{"compound": "AlGaIn2N4", "space_group": "#82", "system": "neutral indium vacancy (site 1 of 2), +1.5% biaxial (001) strain, 32-atom supercell, elemental reference states", "method": "PBEsol", "defect formation energy [eV]": 5.7}
{"compound": "GeO8Ru2Ti", "space_group": "#71", "method": "SevenNet-0 (machine-learned potential)", "cell volume per atom [Å³/atom]": 11}
{"compound": "In2SSe", "space_group": "#156", "system": "nanosheet, 2-layer stack", "method": "revPBE+D3(BJ)", "electron affinity χ [eV]": 4.4}
{"compound": "4Hc-Se2Ta", "system": "nanosheet, layer number N = 1", "method": "PBE+D3(BJ)", "E_vac − E_F [eV]": 5.4, "experiment": "Se2Ta (P63/mmc): work function 5.5 eV (film, 4 layers, in-situ ultraviolet photoemission)"}
{"compound": "AlMn2V", "space_group": "#225", "method": "PBEsol", "remark": "doubtful", "density of states within about 0.4 eV of the Fermi energy [states/eV per atom]": 0.700, "spin polarization near the Fermi level [%]": -73.61, "largest single-site spin moment (m_max) [Bohr magnetons]": 1.304, "experiment": "ordered moment 1.5 μB (for Mn, give or take 0.3, by neutron diffraction)"}
{"compound": "AgPS3", "space_group": "#12", "system": "(1 1 0) facet, slab thickness = 11.3 Å", "method": "PBE", "ionization potential [eV]": 5.7}
{"compound": "Br2CdCl6Zn3", "space_group": "#156", "method": "PBE+D3(BJ)", "direction-averaged optical dielectric constant": 3.773}
{"compound": "MoN", "space_group": "P31c", "system": "O substituting for N (site 2 of 2), 1 in 16", "method": "LDA", "lattice parameter a [Å]": 5.646, "lattice parameter c [Å]": 5.609, "average distance from the dopant site to its 6 nearest neighbors [Å]": 2.204, "relative change in volume per atom [%]": 0.138}
{"compound": "InN2Sc", "space_group": "#166", "system": "(10-10) facet, slab thickness = 5.6 Å", "method": "MACE-MPA-0 (machine-learned potential)", "surface formation energy [J/m2]": 1.8}
{"compound": "CdMg3O8SiSn", "space_group": "#160", "method": "r2SCAN", "E_form [eV atom⁻¹]": -2.4}
{"compound": "As2Ga3Sb", "space_group": "#44", "system": "(0 1 0) facet, slab thickness = 18.5 Å", "method": "PBEsol", "average nearest-neighbor distance [Å]": 2.482, "extent of the slab's atomic coordinates along the surface normal [Å]": 16.96, "shortest interatomic distance d_min [Å]": 2.451}
{"compound": "W", "system": "(1 1 1) facet, slab thickness = 10.1 Å", "method": "LDA", "surface formation energy [J/m2]": 4.0, "experiment": "W (Im-3m): mean surface energy 2.8 J/m² (crystal-vapor)"}
{"compound": "Co3IrGa12", "space_group": "Amm2", "method": "PBEsol", "calculated density [g/cm³]": 7.897, "average nearest-neighbor distance [Å]": 2.360, "lattice parameter a [Å]": 6.458, "b lattice parameter [Å]": 8.889, "lattice parameter c [Å]": 8.833, "Ir–neighbour distance averaged over the 8 closest atoms [Å]": 2.511}
{"compound": "CdTe", "method": "PET-OMAD-S+D3(BJ) (machine-learned potential)", "E_form [eV atom⁻¹]": -0.3, "experiment": "formation enthalpy -101 kJ/mol, or -0.5234 eV/atom (metal solution calorimetry)"}
{"compound": "BiInSb2Se2Te4", "space_group": "#6", "method": "PBE", "E_form [eV atom⁻¹]": -0.2}
{"compound": "ScGaAl2N4", "space_group": "Pm", "system": "C substituting for N (next to 3 Al and 1 Sc), under +3% of biaxial strain in the (010) plane ({11-20} on the underlying hexagonal axes), 1 in 16", "method": "vdW-DF-cx", "total spin magnetic moment of the cell [Bohr magnetons]": 1, "largest single-site spin moment (m_max) [Bohr magnetons]": 0.486}
{"compound": "ClFLi2", "space_group": "#156", "method": "PBE", "E_form [eV atom⁻¹]": -2.3}
{"compound": "MnHgSeTe", "space_group": "P3m1", "system": "(11-20) surface, 4.4 Å film", "method": "LDA", "remark": "not the ground state", "magnetic moment [μB per atom]": 1.2}
{"compound": "AlInGa4P4As2", "space_group": "Cm", "method": "PBE", "remark": "doubtful: it includes the strain energy of another functional's geometry", "mixing enthalpy with respect to Imm2 InGa2P2As and Imm2 AlGa2P2As [meV per atom]": 3.625}
{"compound": "Ga2MgSc2", "space_group": "#127", "system": "(1 0 0) facet, slab thickness = 3.6 Å", "method": "r2SCAN", "remark": "doubtful: it includes the strain energy of another functional's geometry", "surface formation energy [J/m2]": 1.5}
{"compound": "Si", "system": "neutral lithium at an interstitial site, 54-atom simulation cell, with respect to the elemental phases", "method": "PBEsol", "defect formation energy [eV]": 0.1}
{"compound": "MoS4Sn", "space_group": "#187", "system": "neutral molybdenum vacancy, 24-atom simulation cell", "method": "LDA", "remark": "doubtful", "total spin magnetic moment of the cell [Bohr magnetons]": 0.000}
{"compound": "W2C", "space_group": "P-31m", "system": "B substituting for C (site 1 of 2), 1 in 9", "method": "PBEsol", "density of states within about 0.4 eV of the Fermi energy [states/eV per atom]": 0.535}
{"compound": "Na2Pt", "space_group": "#194", "system": "(10-10) facet, slab thickness = 12.7 Å", "method": "PET-OMat-S (machine-learned potential)", "surface formation energy [J/m2]": 0.5}
{"compound": "Si7C6Ge", "space_group": "Cm", "system": "Al substituting for Si (site 2 of 7), 14.3% Al", "method": "GFN1-xTB (tight binding)", "density of states within about 0.4 eV of the Fermi energy [states/eV per atom]": 0.158}
{"compound": "IrO4Rh", "space_group": "#31", "system": "oxygen-site nitrogen (next to 3 Rh), x_N = 12.5%", "method": "PBE", "density of states within about 0.4 eV of the Fermi energy [states/eV per atom]": 0.438}
{"compound": "Ga3InS2Te2", "space_group": "#156", "method": "PBE+D3(BJ)", "calculated E_LUMO − E_HOMO [eV]": 0.093}
{"compound": "ScCu2InO4", "space_group": "C2/m", "system": "(010) surface, 4.9 Å film", "method": "MACE-MPA-0+D3(BJ) (machine-learned potential)", "surface formation energy [J/m2]": 1.3}
{"compound": "Pd2TeSe3", "space_group": "P21", "system": "(100) surface, 12.1 Å film", "method": "PBE", "surface formation energy [J/m2]": 0.4}
{"compound": "AlAs2In2Sb", "space_group": "#44", "method": "PET-OMAD-S+D3(BJ) (machine-learned potential)", "E_form [eV atom⁻¹]": -0.1}
{"compound": "InP2S7Tl", "space_group": "#5", "system": "phosphorus-site germanium, 1 in every 6 substituted", "method": "r2SCAN", "remark": "doubtful: the moment doesn't fit the electron count, so bands are partly filled on this k-mesh", "total spin magnetic moment of the cell [Bohr magnetons]": 0.666, "largest single-site spin moment (m_max) [Bohr magnetons]": 0.187}
{"compound": "rock-salt HfC", "space_group": "Fm-3m", "system": "(110) surface, 4.9 Å film", "method": "LDA", "average nearest-neighbor distance [Å]": 2.232, "extent of the slab's atomic coordinates along the surface normal [Å]": 3.122, "shortest interatomic distance d_min [Å]": 2.215}